First-principles data

According to PBEsol+SOC, CsMnC3N3 in Fm-3m (-0.75% uniaxial strain along [111]) has a N(E) within ~0.4 eV of E$_F$ of 0.233 states/eV per atom, a largest single-site spin moment (m$_{max}$) of 1.442 μB and a magnitude of the largest atomic orbital magnetic moment of 0.037 μB.

According to PBEsol, CaAuGa6 in P4/mmm (+1.5% biaxial strain in the (001) plane) has a volume per atom of 19.8 Å³/atom.

According to PET-OMat-S (machine-learned potential), Ru$_2$YGeC in Cmcm, #63 has a lowest q = 0 optical phonon frequency ν$_{opt}$ (minus sign if imaginary) of 103.4 1/cm.

At the vdW-DF2 level, ordered Si$_{0.375}$Ge$_{0.625}$O$_2$ in P1, #1 (at 1.5 GPa) shows a harmonic average of the effective mass of holes over crystal directions of 3.847 m₀.

According to PET-OMat-S+D3(BJ) (machine-learned potential), C$_{32}$H$_{22}$CuN$_8$O$_4$S$_4$ in P1, #1 (at 4 GPa) has a volume per atom of 9.3 Å³/atom. As measured, C32H22CuN8O4S4 (P1) at ambient pressure has a volume of 11.68 Å³/atom (293 K, diffraction).

According to PBEsol, BiAg$_3$Se$_4$ in Amm2, #38 has a volume per atom of 25.3 Å³/atom.

According to PET-MAD-S 1.6 (machine-learned potential), Bi$_4$RuBr$_2$ in I4/m, #87 (remark: doubtful: it includes the strain energy of another functional's geometry) has a formation energy from the elements of -0.39 eV/atom.

At the HSE06 level, GaMn$_6$Ge in P$\bar{6}$m2, #187 shows a magnetization M of 3.16 μB/atom.